Relaxed structures from a DFT study of Au on Dy's site in Dy2O3 (Ia-3)

They can include metastable forms and reference structures, such as a clean host or a free molecule. Learned potentials proposed many of the starting structures, and made any amorphous part.

A periodic cell (AuDy63O96), relaxed in r2SCAN:
160
Lattice="-10.5989 -10.5989 0 -10.5989 0 -10.5989 0 -10.5989 -10.5989" pbc="T T T"
O -12.065 -11.968 -20.144
O -14.848 -14.401 -19.823
O -17.285 -16.896 -19.702
Dy -13.615 -15.927 -18.555
Dy -12.912 -10.598 -18.548
Dy -15.908 -13.253 -18.21
Dy -10.618 -7.918 -18.24
O -17.114 -19.936 -17.471
O -9.229 -9.606 -17.483
O -17.286 -14.846 -17.389
O -14.534 -11.649 -17.401
O -14.916 -17.452 -17.27
O -11.671 -12.112 -17.269
O -19.71 -17.304 -16.957
O -12.065 -9.229 -16.952
O -14.419 -14.55 -16.949
Dy -13.266 -18.216 -15.9
Dy -15.92 -15.913 -15.911
Dy -10.62 -15.911 -15.89
Dy -18.552 -13.589 -15.889
Dy -13.274 -12.925 -15.901
Dy -10.614 -10.65 -15.906
Dy -7.946 -8.326 -15.935
Dy -10.594 -5.302 -15.898
O -17.423 -17.293 -14.883
O -12.118 -14.533 -14.854
O -9.13 -11.987 -14.862
O -14.4 -9.232 -14.871
O -14.39 -19.817 -14.826
O -9.55 -9.107 -14.594
O -11.67 -17.402 -14.524
O -16.948 -14.416 -14.518
O -14.867 -12.101 -14.531
O -6.669 -9.535 -14.459
O -11.64 -6.797 -14.538
O -14.55 -16.94 -14.407
O -19.826 -14.856 -14.396
O -9.257 -14.874 -14.383
O -11.975 -11.651 -14.426
Dy -15.907 -18.55 -13.595
Dy -10.613 -13.261 -13.591
Dy -13.586 -10.601 -13.26
Dy -8.28 -10.61 -13.287
Dy -18.205 -15.898 -13.249
Dy -12.932 -15.898 -13.249
Dy -2.988 -10.597 -13.238
Dy -12.902 -5.299 -13.249
Dy -10.613 -18.536 -12.907
Dy -15.906 -13.246 -12.902
Dy -5.292 -13.246 -12.919
Dy -10.586 -7.95 -12.933
O -11.975 -20.145 -12.071
O -9.257 -16.922 -12.115
O -14.55 -14.857 -12.091
O -6.668 -11.632 -12.114
O -11.948 -9.554 -12.117
O -9.227 -6.341 -12.101
O -11.67 -14.394 -11.974
O -9.546 -12.095 -11.989
O -17.268 -11.663 -12.039
O -14.805 -9.108 -11.988
O -4.268 -9.096 -11.967
O -6.35 -6.782 -11.979
O -11.64 -3.801 -11.959
O -20.149 -12.091 -11.903
O -14.389 -11.98 -11.672
O -9.086 -9.228 -11.685
O -12.077 -6.672 -11.654
O -12.118 -17.264 -11.644
O -17.423 -14.503 -11.614
O -6.792 -14.51 -11.64
O -3.801 -11.965 -11.626
Dy -10.614 -21.147 -10.591
Dy -7.95 -18.161 -10.626
Dy -10.621 -15.885 -10.607
Dy -5.301 -15.888 -10.608
Dy -13.266 -13.581 -10.597
Dy -18.545 -12.871 -10.562
Dy -7.948 -12.901 -10.608
Dy -15.875 -10.558 -10.585
Dy -10.584 -10.6 -10.616
Dy -5.306 -10.598 -10.599
Dy -13.224 -8.294 -10.607
Dy -2.675 -8.272 -10.597
Dy -7.953 -7.608 -10.608
Dy -10.594 -5.296 -10.599
Dy -5.32 -5.285 -10.588
Dy -13.246 -2.986 -10.593
O -17.16 -9.005 -9.907
O -9.114 -14.516 -9.562
O -12.082 -11.969 -9.566
O -6.803 -9.225 -9.555
O -14.415 -6.689 -9.568
O -3.82 -6.647 -9.548
O -9.111 -3.894 -9.54
O -9.584 -17.367 -9.228
O -14.916 -14.344 -9.229
O -6.347 -12.094 -9.228
O -11.614 -9.103 -9.237
O -1.071 -9.085 -9.228
O -9.558 -6.795 -9.231
O -11.995 -14.841 -9.098
O -9.224 -11.64 -9.109
O -14.48 -9.561 -9.104
O -3.935 -9.548 -9.096
O -6.686 -6.351 -9.108
O -11.981 -4.267 -9.092
O -17.114 -11.858 -9.028
O -9.228 -0.994 -9.015
Dy -15.934 -7.991 -8.379
Dy -10.599 -13.244 -8.297
Dy -5.31 -7.944 -8.288
Dy -10.618 -2.68 -8.257
Dy -8.303 -15.888 -7.957
Au -18.428 -10.599 -7.949
Dy -12.879 -10.599 -7.949
Dy -7.609 -10.598 -7.949
Dy -8.303 -5.31 -7.942
Dy -3.016 -5.271 -7.943
Dy -10.599 -7.953 -7.601
Dy -5.335 -2.608 -7.521
O -14.479 -11.638 -6.794
O -9.224 -9.558 -6.789
O -11.995 -6.356 -6.801
O -1.382 -6.331 -6.807
O -6.686 -4.301 -6.795
O -9.558 -14.403 -6.667
O -11.614 -12.095 -6.661
O -6.347 -9.103 -6.67
O -4.25 -6.796 -6.674
O -9.584 -3.83 -6.67
O -6.803 -11.972 -6.343
O -12.082 -9.229 -6.332
O -9.114 -6.681 -6.336
O -3.816 -3.909 -6.331
O -6.565 -1.591 -5.997
Dy -13.224 -12.903 -5.292
Dy -10.584 -10.598 -5.282
Dy -5.306 -10.599 -5.299
Dy -7.948 -8.296 -5.29
Dy -2.648 -7.612 -5.306
Dy -5.301 -5.309 -5.291
Dy -7.949 -3.036 -5.273
Dy -5.277 -0.042 -5.314
O -6.792 -6.687 -4.259
O -9.086 -11.969 -4.213
O -1.478 -3.926 -4.245
O -9.546 -9.103 -3.909
O -6.338 -3.852 -3.894
O -4.207 -1.491 -3.91
O -11.949 -11.643 -3.781
O -6.668 -9.565 -3.785
O -3.915 -6.355 -3.802
Dy -10.586 -13.247 -2.966
Dy -5.292 -7.951 -2.978
Dy -7.605 -5.299 -2.65
Dy -8.28 -10.587 -2.611
O -3.915 -4.244 -1.498
O -6.338 -6.745 -1.405
O -9.13 -9.21 -1.036

A periodic cell (AuDy63O96, charge +2), relaxed in r2SCAN:
160
Lattice="-10.5989 -10.5989 0 -10.5989 0 -10.5989 0 -10.5989 -10.5989" pbc="T T T"
O -11.99 -11.964 -20.142
O -14.837 -14.403 -19.827
O -17.281 -16.962 -19.718
Dy -13.588 -15.899 -18.551
Dy -12.875 -10.599 -18.547
Dy -15.893 -13.248 -18.21
Dy -10.573 -7.925 -18.236
O -9.021 -9.627 -17.511
O -16.946 -19.917 -17.416
O -17.269 -14.855 -17.399
O -14.504 -11.648 -17.402
O -14.92 -17.452 -17.273
O -11.626 -12.11 -17.269
O -19.687 -17.305 -16.958
O -11.989 -9.234 -16.953
O -14.4 -14.547 -16.942
Dy -13.262 -18.227 -15.903
Dy -21.183 -15.901 -15.898
Dy -15.907 -15.893 -15.896
Dy -10.628 -15.927 -15.891
Dy -18.547 -13.586 -15.9
Dy -13.249 -12.918 -15.903
Dy -10.568 -10.664 -15.899
Dy -7.927 -8.306 -15.897
O -14.43 -19.862 -14.872
O -17.398 -17.29 -14.865
O -14.381 -9.227 -14.864
O -12.103 -14.53 -14.845
O -9.098 -11.994 -14.824
O -9.529 -9.097 -14.593
O -11.674 -17.412 -14.529
O -16.942 -14.407 -14.524
O -14.836 -12.095 -14.522
O -11.635 -6.797 -14.537
O -14.539 -16.961 -14.405
O -19.82 -14.856 -14.402
O -9.243 -14.87 -14.398
O -11.947 -11.631 -14.425
O -6.666 -9.558 -14.443
Dy -15.898 -18.552 -13.581
Dy -10.609 -13.259 -13.573
Dy -13.575 -10.589 -13.267
Dy -18.205 -15.898 -13.248
Dy -12.929 -15.898 -13.248
Dy -8.282 -10.61 -13.239
Dy -2.976 -10.61 -13.229
Dy -12.896 -5.299 -13.248
Dy -10.609 -18.538 -12.923
Dy -5.295 -13.259 -12.889
Dy -15.898 -13.245 -12.915
Dy -10.587 -7.946 -12.924
O -11.947 -20.166 -12.071
O -9.243 -16.927 -12.098
O -14.539 -14.836 -12.092
O -17.265 -11.64 -12.054
O -6.66 -11.636 -12.098
O -11.966 -9.545 -12.106
O -9.221 -6.342 -12.093
O -11.674 -14.385 -11.967
O -9.554 -12.09 -11.969
O -14.854 -9.085 -11.976
O -4.237 -9.103 -11.974
O -6.344 -6.791 -11.972
O -11.634 -3.802 -11.959
O -20.128 -12.101 -11.903
O -12.103 -17.267 -11.652
O -9.098 -9.224 -11.667
O -17.398 -14.507 -11.631
O -6.791 -14.529 -11.642
O -3.783 -11.971 -11.632
O -14.43 -11.935 -11.624
O -12.074 -6.67 -11.646
Dy -10.568 -21.133 -10.596
Dy -8.009 -18.161 -10.62
Dy -10.628 -15.87 -10.605
Dy -13.262 -13.57 -10.594
Dy -18.526 -12.892 -10.599
Dy -7.951 -12.902 -10.595
Dy -15.872 -10.551 -10.648
Dy -10.596 -10.594 -10.597
Dy -5.29 -10.598 -10.587
Dy -13.225 -8.278 -10.607
Dy -2.65 -8.28 -10.593
Dy -7.948 -7.612 -10.597
Dy -10.584 -5.297 -10.598
Dy -5.308 -5.305 -10.601
Dy -13.222 -2.982 -10.589
O -9.113 -14.516 -9.558
O -12.105 -11.956 -9.556
O -6.786 -9.226 -9.555
O -3.801 -6.651 -9.554
O -17.639 -9.272 -9.473
O -14.411 -6.679 -9.55
O -9.088 -3.893 -9.539
O -9.579 -17.356 -9.24
O -14.92 -14.345 -9.224
O -6.339 -12.096 -9.228
O -11.662 -9.106 -9.222
O -1.027 -9.088 -9.227
O -9.553 -6.793 -9.222
O -12.001 -14.83 -9.108
O -16.946 -11.88 -9.081
O -9.228 -11.638 -9.104
O -3.905 -9.55 -9.094
O -14.561 -9.537 -9.124
O -6.67 -6.343 -9.097
O -11.954 -4.248 -9.072
O -9.022 -0.973 -8.986
Dy -10.605 -13.237 -8.292
Dy -5.294 -7.95 -8.286
Dy -15.894 -7.925 -8.32
Dy -10.573 -2.673 -8.259
Dy -8.291 -15.881 -7.957
Au -18.131 -10.599 -7.949
Dy -12.93 -10.599 -7.949
Dy -7.604 -10.599 -7.949
Dy -8.291 -5.317 -7.941
Dy -2.99 -5.299 -7.945
Dy -10.605 -7.961 -7.605
Dy -5.295 -2.674 -7.579
O -14.561 -11.661 -6.774
O -9.228 -9.56 -6.794
O -12.001 -6.368 -6.79
O -1.355 -6.351 -6.826
O -6.682 -4.235 -6.778
O -9.553 -14.405 -6.675
O -11.662 -12.092 -6.676
O -6.339 -9.102 -6.67
O -4.239 -6.795 -6.669
O -9.579 -3.842 -6.657
O -7.04 -1.327 -6.425
O -6.786 -11.972 -6.343
O -12.106 -9.242 -6.341
O -9.113 -6.682 -6.339
O -3.813 -3.92 -6.348
Dy -13.226 -12.92 -5.29
Dy -10.597 -10.604 -5.3
Dy -5.29 -10.6 -5.31
Dy -7.95 -8.296 -5.302
Dy -2.624 -7.617 -5.308
Dy -5.294 -5.308 -5.292
Dy -8.009 -3.037 -5.278
Dy -5.273 -0.048 -5.25
O -6.791 -6.669 -4.255
O -1.475 -3.93 -4.252
O -9.098 -11.974 -4.231
O -9.554 -9.108 -3.929
O -6.352 -3.788 -3.93
O -4.256 -1.515 -3.922
O -11.966 -11.653 -3.792
O -6.66 -9.562 -3.799
O -3.911 -6.344 -3.814
Dy -10.587 -13.252 -2.974
Dy -5.295 -7.939 -3.008
Dy -8.282 -10.588 -2.658
Dy -7.606 -5.299 -2.649
O -3.911 -4.255 -1.485
O -6.352 -6.811 -1.369
O -9.098 -9.204 -1.074
Dy -5.293 -5.291 -0.007

A periodic cell (AuDy63O96, charge -2), relaxed in r2SCAN:
160
Lattice="-10.5989 -10.5989 0 -10.5989 0 -10.5989 0 -10.5989 -10.5989" pbc="T T T"
O -12.102 -11.973 -20.163
O -14.851 -14.392 -19.829
O -17.274 -16.901 -19.698
Dy -13.599 -15.905 -18.556
Dy -12.905 -10.599 -18.55
Dy -15.894 -13.247 -18.204
Dy -10.584 -7.948 -18.208
O -17.274 -14.835 -17.394
O -14.534 -11.636 -17.399
O -14.817 -17.35 -17.294
O -11.664 -12.111 -17.286
O -9.309 -9.419 -17.31
O -16.763 -19.504 -17.12
O -19.681 -17.225 -16.937
O -14.407 -14.514 -16.948
O -12.124 -9.237 -16.946
Dy -10.539 -10.609 -15.957
Dy -7.93 -8.316 -15.964
Dy -15.874 -21.115 -15.939
Dy -13.268 -18.198 -15.914
Dy -21.183 -15.895 -15.898
Dy -15.91 -15.918 -15.919
Dy -10.615 -15.923 -15.885
Dy -18.539 -13.586 -15.889
Dy -13.248 -12.901 -15.9
Dy -15.895 -10.594 -15.894
O -12.111 -14.535 -14.85
O -14.41 -9.221 -14.868
O -14.367 -19.803 -14.819
O -17.399 -17.258 -14.838
O -9.109 -12.005 -14.828
O -11.673 -17.405 -14.522
O -16.93 -14.396 -14.528
O -14.86 -12.09 -14.538
O -9.547 -9.136 -14.502
O -11.629 -6.793 -14.522
O -14.534 -16.931 -14.41
O -9.245 -14.871 -14.393
O -19.821 -14.84 -14.393
O -11.965 -11.655 -14.416
O -6.664 -9.561 -14.38
Dy -15.912 -18.543 -13.598
Dy -10.616 -13.248 -13.587
Dy -18.2 -15.895 -13.253
Dy -13.567 -10.595 -13.262
Dy -8.289 -10.605 -13.264
Dy -12.92 -15.898 -13.242
Dy -2.994 -10.596 -13.246
Dy -12.898 -5.3 -13.248
Dy -10.607 -18.539 -12.906
Dy -15.893 -13.231 -12.898
Dy -5.296 -13.242 -12.922
Dy -10.578 -7.961 -12.917
O -11.981 -20.141 -12.096
O -9.239 -16.932 -12.113
O -14.536 -14.863 -12.079
O -17.271 -11.634 -12.136
O -6.669 -11.649 -12.089
O -11.943 -9.557 -12.098
O -9.217 -6.347 -12.096
O -11.66 -14.402 -11.964
O -20.146 -12.078 -11.972
O -9.556 -12.108 -11.964
O -14.797 -9.094 -11.999
O -4.266 -9.101 -11.964
O -6.332 -6.789 -11.96
O -11.635 -3.799 -11.975
O -17.404 -14.527 -11.654
O -14.341 -11.984 -11.702
O -12.105 -17.266 -11.637
O -6.793 -14.519 -11.642
O -3.807 -11.97 -11.635
O -9.086 -9.233 -11.632
O -12.078 -6.669 -11.648
Dy -10.6 -21.175 -10.604
Dy -7.927 -18.213 -10.592
Dy -10.593 -15.897 -10.601
Dy -13.26 -13.588 -10.589
Dy -18.49 -12.884 -10.568
Dy -7.946 -12.907 -10.601
Dy -15.895 -10.601 -10.568
Dy -10.591 -10.603 -10.605
Dy -5.302 -10.598 -10.603
Dy -13.242 -8.292 -10.602
Dy -2.658 -8.29 -10.597
Dy -7.942 -7.603 -10.604
Dy -15.894 -5.306 -10.596
Dy -10.587 -5.292 -10.605
Dy -5.309 -5.275 -10.574
Dy -13.244 -2.993 -10.601
O -17.21 -9.089 -9.792
O -9.105 -14.516 -9.557
O -12.085 -11.976 -9.55
O -6.796 -9.225 -9.55
O -14.392 -6.667 -9.575
O -9.091 -3.923 -9.559
O -16.674 -12.329 -9.453
O -3.809 -6.681 -9.549
O -9.555 -17.375 -9.229
O -14.799 -14.457 -9.191
O -6.345 -12.091 -9.223
O -11.617 -9.107 -9.23
O -1.061 -9.095 -9.231
O -9.552 -6.796 -9.23
O -9.292 -1.027 -9.154
O -11.953 -14.861 -9.092
O -9.22 -11.642 -9.099
O -14.478 -9.56 -9.102
O -3.935 -9.559 -9.101
O -6.675 -6.351 -9.094
O -11.965 -4.26 -9.114
Dy -10.595 -13.249 -8.29
Dy -15.944 -8.009 -8.316
Dy -5.296 -7.948 -8.288
Dy -10.597 -2.66 -8.283
Dy -8.291 -15.892 -7.951
Dy -12.893 -10.6 -7.953
Dy -7.605 -10.598 -7.947
Dy -8.3 -5.295 -7.948
Dy -2.982 -5.307 -7.937
Dy -10.598 -7.949 -7.609
Dy -5.308 -2.628 -7.621
Au -8.033 -1.035 -7.566
O -14.503 -11.643 -6.807
O -9.226 -9.557 -6.796
O -11.963 -6.347 -6.805
O -1.365 -6.336 -6.768
O -6.679 -4.277 -6.793
O -9.55 -14.38 -6.664
O -11.629 -12.094 -6.663
O -6.347 -9.1 -6.673
O -4.252 -6.802 -6.666
O -9.61 -3.876 -6.666
O -6.798 -11.965 -6.343
O -12.093 -9.223 -6.345
O -9.104 -6.685 -6.343
O -3.797 -3.929 -6.335
O -6.666 -1.445 -6.104
Dy -13.252 -12.901 -5.297
Dy -10.6 -10.593 -5.293
Dy -7.946 -8.288 -5.295
Dy -2.636 -7.611 -5.297
Dy -5.296 -5.293 -5.3
Dy -7.988 -3.038 -5.291
O -9.097 -11.958 -4.256
O -6.794 -6.671 -4.26
O -1.489 -3.92 -4.247
O -9.559 -9.086 -3.933
O -6.348 -3.82 -3.919
O -4.229 -1.486 -3.92
O -11.96 -11.634 -3.795
O -6.672 -9.542 -3.804
O -3.92 -6.343 -3.8
Dy -10.587 -13.236 -2.984
Dy -5.287 -7.95 -2.981
Dy -8.292 -10.588 -2.639
Dy -7.603 -5.301 -2.643
O -3.923 -4.247 -1.506
O -6.338 -6.765 -1.392
O -9.125 -9.208 -1.059

A periodic cell (AuDy63O96, charge -1, atomic moments summing to 0.9 μB), relaxed in r2SCAN:
160
Lattice="-10.5989 -10.5989 0 -10.5989 0 -10.5989 0 -10.5989 -10.5989" pbc="T T T"
O -12.109 -11.965 -20.158
O -14.85 -14.391 -19.826
O -17.276 -16.899 -19.704
Dy -13.594 -15.9 -18.552
Dy -12.91 -10.599 -18.548
Dy -15.896 -13.247 -18.2
Dy -10.563 -7.99 -18.213
O -17.277 -14.844 -17.393
O -14.531 -11.634 -17.388
O -9.221 -9.622 -17.371
O -14.807 -17.344 -17.285
O -11.663 -12.11 -17.273
O -16.756 -19.501 -17.113
O -19.69 -17.302 -16.95
O -14.41 -14.514 -16.943
O -12.082 -9.244 -16.941
Dy -13.253 -18.187 -15.908
Dy -15.91 -15.92 -15.917
Dy -10.605 -15.897 -15.898
Dy -18.543 -13.594 -15.895
Dy -13.258 -12.908 -15.892
Dy -15.897 -10.597 -15.888
Dy -10.581 -10.632 -15.896
Dy -7.9 -8.334 -15.934
Dy -10.584 -5.326 -15.901
O -14.396 -9.234 -14.85
O -14.357 -19.795 -14.812
O -17.405 -17.27 -14.837
O -12.102 -14.526 -14.847
O -9.107 -11.996 -14.828
O -11.652 -17.378 -14.529
O -16.942 -14.4 -14.523
O -14.862 -12.094 -14.521
O -9.552 -9.129 -14.519
O -11.639 -6.807 -14.527
O -14.535 -16.927 -14.403
O -19.821 -14.86 -14.403
O -9.232 -14.857 -14.399
O -11.976 -11.662 -14.389
O -6.649 -9.563 -14.371
Dy -15.899 -18.54 -13.584
Dy -10.605 -13.254 -13.576
Dy -8.279 -10.604 -13.252
Dy -12.899 -5.304 -13.251
Dy -18.199 -15.9 -13.249
Dy -12.919 -15.893 -13.243
Dy -13.592 -10.609 -13.232
Dy -2.99 -10.593 -13.243
Dy -10.601 -18.524 -12.916
Dy -15.901 -13.245 -12.897
Dy -5.291 -13.237 -12.916
Dy -10.589 -7.965 -12.91
O -11.989 -20.115 -12.108
O -9.239 -16.917 -12.113
O -14.535 -14.857 -12.077
O -17.281 -11.653 -12.088
O -6.665 -11.645 -12.083
O -11.96 -9.564 -12.091
O -9.222 -6.35 -12.094
O -11.651 -14.402 -11.962
O -20.174 -12.08 -11.985
O -9.548 -12.103 -11.961
O -14.833 -9.12 -11.971
O -4.266 -9.1 -11.956
O -6.337 -6.787 -11.953
O -11.637 -3.807 -11.975
O -12.104 -17.261 -11.64
O -17.405 -14.523 -11.638
O -6.791 -14.513 -11.646
O -14.39 -11.991 -11.646
O -3.804 -11.966 -11.634
O -9.088 -9.228 -11.639
O -12.087 -6.675 -11.649
Dy -10.63 -21.16 -10.635
Dy -7.931 -18.206 -10.603
Dy -10.598 -15.902 -10.592
Dy -13.247 -13.591 -10.588
Dy -18.565 -12.9 -10.616
Dy -7.942 -12.906 -10.594
Dy -10.586 -10.601 -10.598
Dy -5.299 -10.6 -10.592
Dy -13.251 -8.297 -10.594
Dy -2.665 -8.276 -10.596
Dy -7.945 -7.603 -10.594
Dy -15.894 -5.302 -10.597
Dy -10.598 -5.303 -10.602
Dy -5.308 -5.28 -10.576
Dy -13.249 -2.991 -10.602
Dy -15.924 -10.592 -10.537
O -17.225 -9.079 -9.769
O -9.103 -14.523 -9.553
O -12.076 -11.978 -9.552
O -14.391 -6.667 -9.569
O -6.796 -9.223 -9.546
O -3.81 -6.663 -9.544
O -9.111 -3.914 -9.549
O -9.566 -17.393 -9.223
O -14.837 -14.401 -9.199
O -16.951 -12.225 -9.229
O -6.343 -12.092 -9.217
O -11.619 -9.1 -9.228
O -1.065 -9.094 -9.232
O -9.548 -6.787 -9.224
O -9.305 -0.987 -9.19
O -11.965 -14.854 -9.088
O -9.218 -11.643 -9.093
O -14.485 -9.572 -9.091
O -3.933 -9.548 -9.093
O -6.673 -6.34 -9.089
O -11.963 -4.246 -9.11
Dy -10.588 -13.252 -8.284
Dy -15.937 -7.996 -8.308
Dy -5.301 -7.946 -8.284
Dy -10.61 -2.646 -8.29
Dy -8.292 -15.908 -7.952
Dy -12.881 -10.6 -7.95
Dy -7.601 -10.598 -7.942
Dy -8.295 -5.29 -7.943
Dy -2.979 -5.306 -7.936
Au -7.969 -0.753 -7.659
Dy -10.589 -7.946 -7.604
Dy -5.281 -2.646 -7.572
O -14.485 -11.653 -6.799
O -9.218 -9.553 -6.79
O -1.356 -6.371 -6.8
O -11.95 -6.337 -6.808
O -6.673 -4.252 -6.783
O -9.554 -14.413 -6.663
O -11.62 -12.097 -6.659
O -6.339 -9.101 -6.665
O -4.247 -6.803 -6.665
O -9.573 -3.82 -6.673
O -6.794 -11.968 -6.337
O -12.087 -9.219 -6.342
O -9.092 -6.67 -6.339
O -3.791 -3.939 -6.325
O -6.683 -1.389 -6.147
Dy -13.237 -12.904 -5.29
Dy -10.594 -10.59 -5.292
Dy -15.844 -10.514 -5.334
Dy -7.941 -8.288 -5.295
Dy -2.637 -7.625 -5.3
Dy -5.293 -5.308 -5.288
Dy -7.965 -3.011 -5.282
O -9.095 -11.967 -4.254
O -6.788 -6.675 -4.254
O -1.483 -3.939 -4.26
O -9.551 -9.091 -3.931
O -6.339 -3.812 -3.923
O -4.225 -1.486 -3.921
O -11.959 -11.641 -3.795
O -6.669 -9.551 -3.796
O -3.917 -6.356 -3.8
Dy -10.593 -13.253 -2.999
Dy -5.29 -7.956 -2.972
Dy -8.291 -10.589 -2.64
Dy -7.599 -5.295 -2.646
O -3.919 -4.248 -1.509
O -6.335 -6.762 -1.395
O -9.13 -9.209 -1.069

A periodic cell (AuDy63O96, charge +1, atomic moments summing to 0.9 μB), relaxed in r2SCAN:
160
Lattice="-10.5989 -10.5989 0 -10.5989 0 -10.5989 0 -10.5989 -10.5989" pbc="T T T"
O -12.035 -11.965 -20.144
O -14.843 -14.404 -19.826
O -17.279 -16.93 -19.709
Dy -13.601 -15.912 -18.551
Dy -12.898 -10.599 -18.548
Dy -15.902 -13.252 -18.21
Dy -10.596 -7.927 -18.234
O -9.14 -9.624 -17.492
O -17.037 -19.914 -17.441
O -17.278 -14.851 -17.394
O -14.521 -11.65 -17.4
O -14.914 -17.452 -17.271
O -11.652 -12.111 -17.268
O -19.699 -17.302 -16.958
O -12.035 -9.233 -16.951
O -14.409 -14.549 -16.945
Dy -13.262 -18.22 -15.901
Dy -21.189 -15.901 -15.898
Dy -15.914 -15.904 -15.904
Dy -10.621 -15.92 -15.892
Dy -18.549 -13.587 -15.897
Dy -13.263 -12.922 -15.899
Dy -10.592 -10.653 -15.9
Dy -7.939 -8.32 -15.92
O -14.406 -19.833 -14.851
O -17.412 -17.292 -14.873
O -14.392 -9.23 -14.862
O -12.108 -14.533 -14.849
O -9.113 -11.993 -14.844
O -9.54 -9.101 -14.587
O -11.671 -17.405 -14.527
O -16.945 -14.41 -14.523
O -14.854 -12.098 -14.525
O -6.662 -9.548 -14.452
O -11.638 -6.797 -14.537
O -14.544 -16.948 -14.408
O -19.823 -14.855 -14.399
O -9.252 -14.873 -14.388
O -11.965 -11.642 -14.421
Dy -15.9 -18.55 -13.59
Dy -10.61 -13.258 -13.582
Dy -13.583 -10.598 -13.257
Dy -8.278 -10.61 -13.265
Dy -18.203 -15.898 -13.249
Dy -12.933 -15.898 -13.248
Dy -2.984 -10.6 -13.24
Dy -12.898 -5.299 -13.248
Dy -10.61 -18.539 -12.915
Dy -5.294 -13.252 -12.904
Dy -15.9 -13.247 -12.907
Dy -10.589 -7.949 -12.925
O -11.966 -20.155 -12.076
O -9.252 -16.924 -12.109
O -14.544 -14.849 -12.09
O -6.662 -11.634 -12.107
O -11.962 -9.549 -12.109
O -9.224 -6.343 -12.098
O -11.671 -14.392 -11.971
O -9.547 -12.092 -11.981
O -17.261 -11.65 -12.045
O -14.84 -9.098 -11.973
O -4.255 -9.1 -11.972
O -6.347 -6.788 -11.975
O -11.638 -3.802 -11.96
O -20.138 -12.096 -11.911
O -9.09 -9.226 -11.677
O -12.108 -17.264 -11.648
O -17.411 -14.505 -11.624
O -6.792 -14.521 -11.645
O -14.406 -11.963 -11.646
O -3.793 -11.967 -11.635
O -12.077 -6.67 -11.649
Dy -10.592 -21.144 -10.597
Dy -7.978 -18.159 -10.624
Dy -10.621 -15.877 -10.605
Dy -5.299 -15.887 -10.606
Dy -13.262 -13.577 -10.596
Dy -18.538 -12.878 -10.577
Dy -7.947 -12.903 -10.603
Dy -15.868 -10.561 -10.604
Dy -10.589 -10.597 -10.609
Dy -5.298 -10.598 -10.593
Dy -13.225 -8.286 -10.605
Dy -2.664 -8.276 -10.598
Dy -7.95 -7.611 -10.6
Dy -10.59 -5.297 -10.598
Dy -5.315 -5.294 -10.594
Dy -13.236 -2.983 -10.591
O -17.353 -9.144 -9.705
O -9.111 -14.517 -9.561
O -12.089 -11.965 -9.562
O -6.795 -9.226 -9.555
O -14.414 -6.682 -9.559
O -3.81 -6.649 -9.552
O -9.1 -3.896 -9.539
O -9.578 -17.367 -9.236
O -14.914 -14.345 -9.227
O -6.342 -12.096 -9.229
O -11.631 -9.102 -9.232
O -1.053 -9.086 -9.229
O -9.554 -6.793 -9.227
O -11.995 -14.836 -9.103
O -17.036 -11.882 -9.056
O -9.224 -11.639 -9.11
O -14.505 -9.549 -9.109
O -3.922 -9.548 -9.097
O -6.678 -6.346 -9.103
O -11.968 -4.257 -9.083
O -9.14 -0.976 -9.006
Dy -10.597 -13.241 -8.295
Dy -15.907 -7.961 -8.345
Dy -5.304 -7.946 -8.287
Dy -10.596 -2.672 -8.262
Dy -8.296 -15.885 -7.956
Au -18.297 -10.599 -7.949
Dy -12.891 -10.599 -7.949
Dy -7.606 -10.599 -7.949
Dy -8.296 -5.313 -7.942
Dy -3.002 -5.286 -7.946
Dy -10.597 -7.957 -7.603
Dy -5.308 -2.639 -7.553
O -14.505 -11.649 -6.789
O -9.224 -9.56 -6.788
O -11.995 -6.361 -6.796
O -1.369 -6.341 -6.816
O -6.68 -4.268 -6.788
O -9.554 -14.405 -6.671
O -11.631 -12.095 -6.667
O -6.342 -9.102 -6.669
O -4.244 -6.794 -6.672
O -9.578 -3.832 -6.662
O -6.794 -11.972 -6.344
O -12.09 -9.233 -6.336
O -9.11 -6.681 -6.337
O -3.815 -3.917 -6.339
O -6.755 -1.455 -6.193
Dy -13.225 -12.912 -5.294
Dy -10.589 -10.601 -5.289
Dy -5.298 -10.6 -5.305
Dy -7.947 -8.295 -5.295
Dy -2.637 -7.616 -5.307
Dy -5.299 -5.311 -5.292
Dy -7.978 -3.039 -5.274
Dy -5.269 -0.037 -5.295
O -6.792 -6.677 -4.253
O -9.09 -11.971 -4.221
O -1.478 -3.929 -4.249
O -9.547 -9.105 -3.917
O -6.346 -3.819 -3.915
O -4.242 -1.501 -3.925
O -11.962 -11.649 -3.789
O -6.662 -9.563 -3.791
O -3.913 -6.349 -3.807
Dy -10.589 -13.248 -2.973
Dy -5.294 -7.945 -2.994
Dy -8.278 -10.588 -2.633
Dy -7.609 -5.299 -2.65
O -3.913 -4.25 -1.493
O -6.346 -6.781 -1.384
O -9.113 -9.205 -1.054
